Computed values

r²SCAN+rVV10 predicts that BiAlS<sub>3</sub> (space group #40) has a mean atoms-in-molecules (AIM) charge on Bi of 1.39 e, a mean atoms-in-molecules (AIM) charge on Al of 2.33 e and a mean atoms-in-molecules (AIM) charge on S of -1.24 e. r²SCAN+rVV10 predicts that K<sub>3</sub>OI (space group #221) has a dE_g/dP of 110 meV/GPa, a computed derivative of the band gap with respect to ln V of -2.60 eV, a computed logarithmic volume derivative of the minimum direct bandgap of -2.60 eV and an incompressibility K of 23.6 GPa. r²SCAN+U shifted to the HSE06 gap predicts that Mn3O4 (space group Pbcm) has an index of refraction along a at a wavelength of 589 nm of 2.68, a n (E ∥ b, λ = 589 nm) of 2.74 and a refractive index for 589 nm light polarised parallel to the c-axis of 2.52. Experimentally, Mn3O4 (I41/amd) has a refractive index of 2.15 (at 671 nm, along c, immersion method). Experimentally, Mn3O4 (hausmannite, I41/amd) has a refractive index of 2.46 (at 671 nm, in the basal plane). r2SCAN predicts that Hf3Co2Si3 (space group Cmcm) has a modulus of the Co atomic spin moment with SO coupling of 0.69 Bohr magnetons and a net spin moment with SOC of 1.37 μB per formula unit. r²SCAN+U+rVV10 gives CrF5 (space group Pbcm) a m*<sub>h</sub>,∥c of 5.1 m_e. r²SCAN+rVV10 shifted to the HSE06 gap predicts that SbOSe (space group C2) has a 589 nm refractive index along an indicatrix axis inclined at 32° to a of 2.97, a refractive index n for 589 nm light polarised at 24° to the c axis of 3.40 and a n (E ∥ b, λ = 589 nm) of 3.48. r²SCAN+rVV10 gives K<sub>3</sub>NpSb<sub>2</sub>Se<sub>6</sub> (space group #12) a m*<sub>h</sub> (∥ [101]) of 14 m_e. r2SCAN predicts that RbOs2O6 (space group Fd-3m) has a log-log slope of magnetic moment versus volume of 1.33 and an incompressibility K of 137 GPa. r2SCAN gives AgScCr<sub>2</sub>O<sub>8</sub>·2H<sub>2</sub>O (space group #2) a m<sub>e</sub>* of 4.40 m_e. r2SCAN predicts that La<sub>2</sub>Zn<sub>5</sub>Pb (space group #63) has a n(La 5d) per atom summed over filled states of 2.7, a La 5d-band center vs. E<sub>F</sub> (occupied states) of -2.00 eV, a n(La 4f) per atom summed over filled states of 0.2, a La 4f-band center vs. E<sub>F</sub> (occupied states) of -1.26 eV, a n(Zn 3d) per atom summed over filled states of 10 and a Zn 3d-band center vs. E<sub>F</sub> (occupied states) of -7.33 eV. r2SCAN gives LaPd<sub>3</sub>Ga (space group #74) a mean atomic volume of 20.1 Å3/atom. r²SCAN+rVV10 shifted to the HSE06 gap predicts that Cs<sub>2</sub>AgGaCl<sub>6</sub> (space group #225) has a direct contribution to the absorption coefficient at 589 nm of 0.00 per μm and a photovoltaic efficiency limit of a 0.5 μm film from direct optical transitions of 5.7 %. r²SCAN+rVV10 shifted to the HSE06 gap gives ZnSb2O3Cl2 (space group Pnma) an energy at which direct absorption first reaches 1 per micrometre of 5.02 eV, a computed optical absorption onset relative to E<sub>g</sub> of 0.03 eV, an energy at which direct absorption first reaches 10 per micrometre of 5.34 eV, a direct contribution to the absorption coefficient at 589 nm of 0.00 per μm and a photovoltaic efficiency limit of a 0.5 μm film from direct optical transitions of 0.0 %. HSE06 predicts that RbGaO<sub>2</sub> (space group #122) has a computed min. direct gap of 4.88 eV and a bandgap calculated with spin–orbit coupling (SOC) of 4.84 eV. r²SCAN+U shifted to the HSE06 gap gives NbW<sub>3</sub>(PO<sub>4</sub>)<sub>6</sub> (space group #1) a long-wavelength refractive index of 2.14, an ε<sub>inf</sub> of 4.59, a refractive index at a wavelength of 589 nm of 1.81, a birefringence Δn at long wavelengths of 0.148, a birefringence (λ = 589 nm) of 0.092 and an energy at which direct absorption first reaches 1 per micrometre of 0.56 eV. r2SCAN predicts that SrLaGa (space group #62) has a bulk modulus B of 31 GPa.